Computed values

HSEsol predicts that an atomically thin sheet of SnBiSbTe4 [R3m, no. 160] (1 layer thick) (remark: doubtful) has an electron affinity of 4.4 eV.

DFT (PBE) gives the (010) surface of Ta2VCN2 [Amm2] (13.6 Å film) a mean distance to the nearest neighbour of 1.988 Å, a distance between the film's outermost nuclei of 12.32 Å and a shortest distance between two atoms of 1.879 Å.

DFT (PBE) gives the (010) surface of PdAuSn8 [C222] (17.6 Å film) a work function of 4.0 eV.

DFT (PBEsol) predicts that face-centered cubic Au has a volume of 17 Å³ per atom. Measurements on it find a volume of 16.96 Å³/atom (diffraction).

PET-OMat-S (machine-learned potential) predicts that TaNb3AsP3 [Cm] has a shear modulus (Hill average) of 104.2 GPa and a Young's modulus (Hill average) of 262.9 GPa.

DFT (PBE) gives HfMoC [P3m1, no. 156] an elastic Debye temperature of 319.8 K.

DFT (PBEsol) predicts that the (100) Lu2Si3N4O3 surface [P-421m, no. 113] (3.8 Å thin film) (remark: doubtful: it includes the strain energy of another functional's geometry) has a surface energy of 1.8 J/m².

DFT (PBE) predicts that the (110) surface of FeCoMnNi [P4mm] (8.2 Å film) has a surface energy of 2.0 J/m².